Computed values

According to HSE06, monoclinic Ba2Cu2Cd2S5 [C2/m] has a calculated band gap of 2.19 eV. Experimentally, it has a band gap of 2.21 eV (UV-vis diffuse reflectance).
According to HSE06, rhombohedral CuAu3S2 [R-3m] has a calculated band gap of 2.70 eV.
At the r²SCAN level, orthorhombic Rb2PtS2 [Immm] shows a calculated band gap of 1.50 eV.
At the HSE06 level, Tl2YAgTe3 [P21/m] shows a calculated band gap of 1.22 eV.
According to G0W0 with spin-orbit coupling, monoclinic NaSbSe2 [Cc] has a calculated band gap of 1.36 eV. As measured, NaSbSe2 (Fm-3m) has a band gap of 1.3 eV (298 K, approximate).
According to HSE06, stibioclaudetite (SbAsO3) [P21/c] has a calculated band gap of 4.50 eV.
At the PBE level, cubic Cs2LaInF6 [Fm-3m] shows a calculated band gap of 3.72 eV.
At the r2SCAN+rVV10 level, 1T-VSeS [P3m1] shows a calculated band gap of 0.00 eV.
According to HSEsol, BaZnGe2Se6 [P31] (no spin) has a calculated band gap of 2.28 eV.
At the HSE06 level, orthorhombic KInSn2 [C2221] shows a calculated band gap of 0.55 eV.
According to r2SCAN+U, tetragonal FeTiTaO6 [P42nm] has a calculated band gap of 2.42 eV.
According to HSE06, 2H-LiTaS2 [P63/mmc] has a calculated band gap of 1.14 eV.
According to r2SCAN+rVV10, trigonal La2GeI2 [P-3m1] has a calculated band gap of 0.54 eV.
At the HSE06 level, AgGaTe2 [Pna21] shows a calculated band gap of 1.29 eV. When AgGaTe2 (chalcopyrite, I-42d) is measured, the band gap is 1.32 eV (298 K, direct).
According to HSE06, orthorhombic Cs3VSe4 [Pnma] has a calculated band gap of 2.40 eV.
At the HSE06 level, hexagonal NaNbS2 [P63/mmc] shows a calculated band gap of 1.12 eV.